Formula; Symmetry; Case; experiment; Functional; Remark; V/N [Å³ per atom]
rock-salt NTi; Fm-3m, no. 225; at 9 GPa; NTi (Fm-3m) at ambient pressure: volume 9.51 Å³/atom (diffraction); LDA; -; 8.8
Ir3TbV2; Imma, no. 74; -; -; GGA-PBE; -; 17.1
TaPtAl2; I4/mmm; -; -; GGA-PBE; -; 15.9
H4PbSr; P4/nmm, no. 129; -; -; PET-MAD-S 1.6+D3(BJ) (machine-learned potential); -; 14.5
NiSi2; Fm-3m; -; volume 13.17 Å³/atom (diffraction); r2SCAN+rVV10; -; 12.9
InMnO4Sr; I4mm, no. 107; -; -; r²SCAN; not the ground state; 12.5
Y3ScCu4; Im-3m; +1% biaxial strain in the (111) plane; -; r²SCAN; -; 20.1
AgS2Sb; R3m, no. 160; -; AgS2Sb (C2/c): volume 23.17 Å³/atom (diffraction); PET-OMat-S (machine-learned potential); -; 24.2
Ca3Ga; Fm-3m; at 2 GPa; -; r²SCAN; -; 28.3
AsGaIn2P2; Cm, no. 8; -; -; PET-OMat-S (machine-learned potential); -; 25.6
CuScF2I2; P4mm; -; -; PBE+D3(BJ); -; 21.3
O4SiTi; Cmmm, no. 65; -; -; PBE+U; -; 9.5
MgZn3O4; P3m1; -1% biaxial strain in the (0001) plane; -; rigid-ion Morse (force field); -; 11.7
O6Pb2SnZr; R3m, no. 160; -; -; GGA-PBEsol; -; 14.1
GePtZr; F-43m, no. 216; -; GePtZr (Pnma): volume 16.91 Å³/atom (295 K, diffraction); GGA-PBE; -; 20.0
Ge2Ga2Te5; P-3m1; -2.4% biaxial strain in the (0001) plane; -; rev-vdW-DF2; -; 26.5
Ge5S2Se3; C2/m; -; -; MACE-MPA-0 (machine-learned potential); -; 21.7
Fe8Ni3Pt; P-3m1, no. 164; +0.75% uniaxial strain along [0001]; -; MACE-MPA-0 (machine-learned potential); -; 12.4
CdHgSeTe; R3m, no. 160; -; -; rSCAN; -; 32.2
FeOCl-type BrNZr; -; -; volume 21.37 Å³/atom (diffraction); PBE+D3(BJ); -; 21.4
paraelectric LiNbO3; -; at 5 GPa; LiNbO3 (R-3c) at ambient pressure: volume 10.29 Å³/atom (diffraction); GGA-PBE; -; 10.5
AlZn; Cmmm, no. 65; -; -; GGA-PBEsol; -; 15.9
SiTeZr; P4/nmm, no. 129; -; volume 21.58 Å³/atom (diffraction); r2SCAN+rVV10; doubtful: it relaxed to a cell whose proportions differ from the given one's by over 8%; 22.3
La2ScAl3O9; Cmmm; at 3 GPa; -; MACE-MPA-0 (machine-learned potential); -; 10.5
N5Ti4Zr; R-3m, no. 166; +1.6% biaxial strain in the (0001) plane; -; GFN1-xTB (tight binding); -; 9.5
Hf5N6Zr; P-6m2, no. 187; at 16 GPa; -; AM05; -; 10.9
O8SnTi2Zr; I-4, no. 82; -2.4% uniaxial strain along [001]; -; GGA-PBEsol; -; 10.5
R8 Si; R-3; -; Si (Fd-3m): volume 20.02 Å³/atom (300 K, diffraction); AM05; -; 17.7
Cu2GeMg2O8Si; Imm2, no. 44; +3.6% biaxial strain in the (100) plane; -; MACE-MPA-0 (machine-learned potential); -; 10.7
CNb6P5; P2/m, no. 10; at 9 GPa; -; GGA-PBEsol; -; 14.5
As2Na2Sn; Ibam, no. 72; -; -; GGA-PBEsol; -; 27.9
Ba3O9Sn2Zr; P4/mmm, no. 123; -; -; GGA-PBE; -; 14.8